First-principles data

ordered In0.5Ga0.25Al0.25N (Cm, monoclinic), uniaxial strain ∥ [100]: +1.5%; GW (G₀W₀@PBE); calculated minimum direct energy gap: 1.190 eV
Sn3PtS6Se2 (Cm, monoclinic); GGA-PBEsol; calculated minimum direct energy gap: 0.621 eV
SnSiC2 (P3m1); HSE; calculated minimum direct energy gap: 2.550 eV
ordered Mg0.5Zn0.5O (P3m1, trigonal), +1.6% [0001] uniaxial strain, lateral dimensions fixed; HSE06@PBE; calculated minimum direct energy gap: 3.227 eV [experiment: Mg0.5Zn0.5O (alloy, P63mc): band gap = 4.5 eV (film)]